Computed values

formula  space group  case  method  remark  result  measured
Sn₃GeO₅  No. 4  positive charge carriers (holes)  r²SCAN+SOC  -  Seebeck coefficient at 900 K and a carrier concentration of 1e+18 cm⁻³ 642 μV/K; Seebeck coefficient at 900 K and a carrier concentration of 1e+19 cm⁻³ 444 μV/K; Seebeck coefficient at 900 K and a carrier concentration of 1e+20 cm⁻³ 254 μV/K; Seebeck coefficient at 900 K and a carrier concentration of 1e+21 cm⁻³ 101 μV/K  -
Sr₂Li₃C₆O₆N₆F  No. 176  -  r2SCAN  -  root-mean-square displacement of oxygen along the c axis at 298 K 0.122 Å; u_rms,⊥c(O, 298 K) 0.093 Å; root-mean-square displacement of nitrogen along the c axis at 298 K 0.114 Å; u_rms,⊥c(N, 298 K) 0.081 Å; root-mean-square displacement of fluorine along the c axis at 298 K 0.105 Å; u_rms,⊥c(F, 298 K) 0.094 Å  -
DyCuOSe  P4/nmm  -  r2SCAN  -  formation energy from the elements -2.21 eV per atom  -
rubidium erbium copper sulfide (RbEr₂Cu₃S₅)  No. 63  -  r2SCAN  -  average Rb vibrational frequency ωav 84 cm⁻¹; average Er vibrational frequency ωav 107 cm⁻¹; average Cu vibrational frequency ωav 102 cm⁻¹; average S vibrational frequency ωav 247 cm⁻¹  -
cotunnite-type CaH2  Pnma  Ca 2p3/2 core level  HSE06  -  electron binding energy with the valence band edge Ev taken as zero 343.66 eV  -
beta-In₂S₃  -  -  r2SCAN  -  frequency of the highest polar LO mode 360 cm⁻¹  -
indium aluminum arsenide (InAl₃As₄)  No. 215  -  r2SCAN  -  mh* (Fröhlich model) 0.68 m_e; electron effective mass in the Fröhlich model 0.61 m_e  -
NiAs-type RhTe  -  -  r2SCAN  -  vibrational free energy F_vib at T = 50 K 22 meV atom⁻¹; vibrational free energy F_vib at T = 100 K 16 meV atom⁻¹; vibrational free energy F_vib at T = 200 K -9 meV atom⁻¹; vibrational free energy F_vib at T = 298 K -46 meV atom⁻¹; vibrational free energy F_vib at T = 600 K -202 meV atom⁻¹; vibrational free energy F_vib at T = 1000 K -470 meV atom⁻¹  -
silver palladium oxide (AgPdO₂)  No. 10  -  r²SCAN+SOC  The undoped crystal's own electrons and holes change the coefficient by 10 μV/K or more up to 10¹⁸ per cm³ at 300 K, up to 10²⁰ at 600 K and up to 10²¹ at 900 K, and the second set's often at heavier doping and lower temperature too. Those values, of which some even have their sign reversed, hang on the gap, and on giving electrons and holes the same relaxation time. r2SCAN usually makes a gap too narrow. HSE06 gives these bands a gap of 1.23 eV  S (undoped, highest-σ direction, 300 K) -209 μV/K; S (undoped, highest-σ direction, 600 K) -148 μV/K; S (undoped, highest-σ direction, 900 K) -135 μV/K; undoped Seebeck coefficient along the second-best conducting direction at 300 K -256 μV/K; undoped Seebeck coefficient along the second-best conducting direction at 600 K -164 μV/K; undoped Seebeck coefficient along the second-best conducting direction at 900 K -151 μV/K  -
perovskite CoKF₃  No. 221  -  r²SCAN+U  -  K RMS displacement per axis at 298 K 0.121 Å; Co RMS displacement per axis at 298 K 0.073 Å; F RMS displacement per axis at 298 K 0.126 Å  -
AlPS₄  No. 16  -  r²SCAN+rVV10  -  cell volume per atom 25.2 Å³/atom  volume = 23.99 Å³/atom (diffraction)
TiSnO4  I-4m2  at 300 K  r2SCAN  -  lattice thermal conductivity 9.2 W/(m·K); lattice thermal conductivity κ_pure of isotopically pure material 9.2 W/(m·K); lattice thermal conductivity at a grain size of 100 nm 6.7 W/(m·K); phononic thermal diffusivity 3.8 mm²/s; ρc_v 2.44 MJ/(m³ K); heat-capacity-weighted anharmonic phonon linewidth as a percentage of frequency 3.0  -
MgSrGe₂O₆  No. 15  positive charge carriers (holes)  r²SCAN+SOC  The holes are so heavy that they may hop rather than move in bands, which the calculation assumes  Seebeck coefficient at 900 K and a carrier concentration of 1e+18 cm⁻³ 853 μV/K; Seebeck coefficient at 900 K and a carrier concentration of 1e+19 cm⁻³ 655 μV/K; Seebeck coefficient at 900 K and a carrier concentration of 1e+20 cm⁻³ 457 μV/K; Seebeck coefficient at 900 K and a carrier concentration of 1e+21 cm⁻³ 258 μV/K  -
arsenolamprite (As)  -  conduction electrons  r²SCAN+SOC  The undoped crystal's own electrons and holes change the coefficient by 10 μV/K or more up to 10¹⁸ per cm³ at 300 K, up to 10¹⁹ at 600 K and up to 10²⁰ at 900 K, and the second set's often at heavier doping and lower temperature too. Those values hang on the gap, and on giving electrons and holes the same relaxation time. r2SCAN usually makes a gap too narrow. HSE06 gives these bands a gap of 0.28 eV  maximum S²σ/τ at 300 K for abs(S) ≥ 100 μV/K 2.8 ×10¹⁰ W/(m K² s); maximum S²σ/τ at 600 K for abs(S) ≥ 100 μV/K 32 ×10¹⁰ W/(m K² s)  -
BaSeS₂  No. 113  -  r²SCAN+SOC  -  intrinsic thermopower at 900 K -385 μV/K  -
calcium zirconium vanadium oxide (CaZrV₂O₈)  No. 119  -  r2SCAN  -  ΔE_hull 0.0 meV atom⁻¹; crystal binding energy relative to isolated atoms 6.39 eV per atom; ρ 3.97 g/cm³  -
orthorhombic NiTiSi  No. 62  -  r2SCAN  -  vibrational free energy F_vib at T = 50 K 50 meV atom⁻¹; vibrational free energy F_vib at T = 100 K 49 meV atom⁻¹; vibrational free energy F_vib at T = 200 K 40 meV atom⁻¹; vibrational free energy F_vib at T = 298 K 21 meV atom⁻¹; vibrational free energy F_vib at T = 600 K -75 meV atom⁻¹; vibrational free energy F_vib at T = 1000 K -260 meV atom⁻¹  -
baddeleyite (ZrO₂)  -  -  HSE06  -  ε∞ 4.53; optical refractive index 2.13; birefringence 0.085; normal-incidence reflectivity from ε∞ 0.130; electronic polarizability αe 4.57 Å³ per formula unit  refractive index = 2.2 (baddeleyite, at 589 nm), size of the birefringence = 0.07 (baddeleyite, greatest minus least index); ZrO2 (phase not stated): electronic permittivity = 4.8 (refractive index squared)
cesium praseodymium silver telluride (CsPr₂Ag₃Te₅)  No. 63  -  r²SCAN+rVV10  -  average Cs vibrational frequency ωav 60 cm⁻¹; average Ag vibrational frequency ωav 74 cm⁻¹; average Pr vibrational frequency ωav 96 cm⁻¹; average Te vibrational frequency ωav 101 cm⁻¹  -
Sr3Ga3Ge2NbO14  P321  at 300 K  r2SCAN  -  upper cut-off frequency enclosing 50% of the integrated spectral thermal conductivity κ(ω) for 100 nm grains 62 cm⁻¹; upper cut-off frequency enclosing 90% of the integrated spectral thermal conductivity κ(ω) for 100 nm grains 266 cm⁻¹  -
calcium lanthanum niobium oxide (Ca₂LaNbO₆)  No. 7  -  r2SCAN  -  Ca RMS displacement per axis at 0 K 0.048 Å; La RMS displacement per axis at 0 K 0.036 Å; Nb RMS displacement per axis at 0 K 0.032 Å; O RMS displacement per axis at 0 K 0.060 Å  -
silver magnesium fluoride (AgMgF₃)  No. 167  -  r2SCAN  -  Mg–F nearest-neighbor distance 1.98 Å; Ag–F nearest-neighbor distance 2.43 Å  -
RhTe6Br3  R-3c  -  r²SCAN and r²SCAN+rVV10  -  total (electronic + ionic) dielectric constant 22.1  -
r-BN  R3m  -  r²SCAN+rVV10  -  vibrational free energy F_vib at T = 50 K 156 meV atom⁻¹; vibrational free energy F_vib at T = 100 K 156 meV atom⁻¹; vibrational free energy F_vib at T = 200 K 153 meV atom⁻¹; vibrational free energy F_vib at T = 298 K 148 meV atom⁻¹; vibrational free energy F_vib at T = 600 K 110 meV atom⁻¹; vibrational free energy F_vib at T = 1000 K 19 meV atom⁻¹  -